Computed values

formula & space group & case & theory & remark & result & observed \\
\hline
ScVF6 & Fm-3m & neutral V-on-Sc antisite, 32-atom cell & r2SCAN+rVV10 & - & total spin moment per cell 10 Bohr magnetons; max. atomic spin moment m$_{s}$ 1.851 Bohr magnetons & - \\
trinickel silicide (Ni$_{3}$Si) & Pm-3m, #221 & - & r²SCAN & - & E$_{form}$ -0.44 eV per atom & formation enthalpy -149 kJ/mol (298 K) \\
W3MoSe6Te2 & Pmm2 & Sb substituting for Te, 1 in 4 & optB88-vdW & - & substitution energy 1.24 eV & - \\
CaAuBi$_{2}$ & P4/nmm, #129 & - & r2SCAN+D3(BJ)-ATM & - & density of states N(E) averaged over approximately E$_{F}$ ± 0.4 eV 0.509 states/eV per atom & - \\
Ti$_{6}$VRh$_{5}$ & Cmmm, #65 & - & r²SCAN & - & unit cell dimension a 4.322 Å; unit cell dimension b 12.95 Å; lattice parameter c 6.271 Å; ρ 8.070 g/cm3; mean NN distance 2.646 Å; smallest interatomic separation 2.624 Å & - \\
HfAu$_{4}$Ga(100) & Cmmm, #65 & slab thickness = 4.9 Å & HSE06 & doubtful: it includes the strain energy of another functional's geometry & surface energy 0.97 J m-2 & - \\
alpha-tantalum hemicarbide & P-3m1, #164 & C-site Cl, doped with 16.7% chlorine & PBEsol & - & density of states N(E) averaged over approximately E$_{F}$ ± 0.4 eV 0.390 states/eV per atom & - \\
In$_{3}$NP$_{2}$ & Imm2, #44 & - & PBEsol & - & average volume per atom 21.6 Å³/atom & - \\
Sc$_{4}$SeS$_{3}$ & P6$_{3}$/mmc, #194 & neutral Sc vacancy (next to 3 S and 3 Se), supercell size: 48 atoms, reference: pure elements & LDA & doubtful: it includes the strain energy of another functional's geometry & energy of formation 2.07 eV & - \\
HfPt$_{8}$(100) & I4/mmm, #139 & slab thickness = 12.6 Å & PBEsol & - & density of states N(E) averaged over approximately E$_{F}$ ± 0.2 eV 1.120 states/eV per atom & - \\
Mg$_{2}$Pt$_{4}$Pd$_{2}$B & I4/mmm, #139 & - & r²SCAN & - & E$_{form}$ -0.69 eV per atom & - \\
CaPd$_{4}$P$_{2}$ & P4$_{2}$/mnm, #136 & - & PBEsol & - & single-crystal elastic constant C33 196.0 GPa; single-crystal elastic constant C44 64.26 GPa; Poisson's ratio (Hill) 0.369; longitudinal wave speed c$_{L}$ in a polycrystal 5.147 km s⁻¹; aggregate shear-wave velocity V$_{S}$ 2.343 km s⁻¹; elastic-constant Debye temperature T$_{D}$ 314.2 K & - \\
NbW$_{3}$S$_{7}$Se & P3m1, #156 & - & LDA & - & density of states N(E) averaged over approximately E$_{F}$ ± 0.4 eV 0.215 states/eV per atom & - \\
U2N2Te & I4/mmm & C substituting for N, 1 in 10 & r²SCAN & doubtful: it includes the strain energy of another functional's geometry & substitution energy 2.75 eV & - \\
HfSn$_{4}$S$_{9}$Se & - & neutral S vacancy (site 9 of 9) in a sheet, cell size N$_{atoms}$ = 30 & MVS & - & VBM depth below vacuum 5.82 eV & - \\
Ba$_{6}$Ni$_{5}$O$_{15}$ & R32, #155 & - & r2SCAN+rVV10 & - & max. atomic spin moment m$_{s}$ 1.646 Bohr magnetons & - \\
LaPd2ZnHg & F222 & - & r²SCAN & - & K$_{0}$ 91 GPa & - \\
Sr$_{2}$AgO$_{2}$Br & R-3m, #166 & - & HSE12s & - & calculated VBM–CBM gap 4.27 eV & - \\
NH4At & P-43m & - & PBEsol & - & effective mass of electrons 0.21 m_e & - \\
barium lanthanum ruthenium oxide (Ba2LaRuO6) & R-3 & Zn_{Ru}, 1 in every 4 substituted & MACE-MPA-0 (machine-learned potential) & not the ground state & substitution energy 2.57 eV & - \\
SrCa$_{3}$Ge$_{2}$ & Pmc2$_{1}$, #26 & - & PBEsol & - & effective mass of electrons 0.19 m_e & - \\
BaPt$_{2}$InSn(010) & P2$_{1}$/m, #11 & slab thickness = 4.7 Å & WC & - & density of states N(E) averaged over approximately E$_{F}$ ± 0.2 eV 0.492 states/eV per atom & - \\
BaAgSb & I41md & (100) surface, 7.1 Å film & r²SCAN & - & mean NN distance 2.955 Å; distance between the top and bottom atomic planes of the slab 5.223 Å; smallest interatomic separation 2.650 Å & - \\
calcium hexafluorotitanate (CaTiF$_{6}$) & Fm-3m, #225 & (001) surface, slab thickness = 16.5 Å & HSE06 & - & calculated E$_{g}$ (direct) 6.958 eV & - \\
Cd$_{5}$HgSe$_{5}$Te & Cm, #8 & neutral Se vacancy (site 5 of 5), supercell size: 36 atoms, reference: pure elements & HSE06 & doubtful: it includes the strain energy of another functional's geometry & energy of formation 2.16 eV & - \\
lead(II) chloride (PbCl$_{2}$) & - & (001) film, around 9 angstroms thick, outermost chlorine swapped out for bromine & LDA & - & electron affinity χ 3.54 eV & - \\
3R beta-CuCNS & - & S-site Ge, 1 in every 8 substituted & HSE06 & - & calculated largest gap near E$_{F}$ 1.707 eV; calculated electronic gap between occupied and empty levels 0.000 eV & undoped CuCNS (beta, hexagonal (rhombohedral), R3m): band gap 3.6 eV (powder, UV-visible absorption) \\
AgBr$_{3}$(11-20) & R-3m, #166 & slab thickness = 8.4 Å & SCAN+rVV10 & - & calculated VBM–CBM gap 1.17 eV & - \\
ScInO & R-3m & (10-11) surface, 5.9 Å film & r²SCAN & - & mean NN distance 2.283 Å; distance between the top and bottom atomic planes of the slab 4.325 Å; smallest interatomic separation 2.022 Å & - \\
dititanium carbide (Ti$_{2}$C) & - & (100) film, around 10 angstroms thick, outermost titanium swapped out for zirconium & HSE06 & - & density of states N(E) averaged over approximately E$_{F}$ ± 0.2 eV 0.387 states/eV per atom; degree of spin polarisation around E$_{F}$ 0.68 %; max. atomic spin moment m$_{s}$ 0.166 Bohr magnetons & - \\
cubic K$_{2}$LiAlH$_{6}$ & - & neutral H vacancy, cell size N$_{atoms}$ = 40 & r²SCAN & - & total spin moment per cell 0.999 Bohr magnetons; max. atomic spin moment m$_{s}$ 0.072 Bohr magnetons & - \\
YCuSi(11-20) & P-6m2, #187 & slab thickness = 8.1 Å & TM & - & work function 3.85 eV & - \\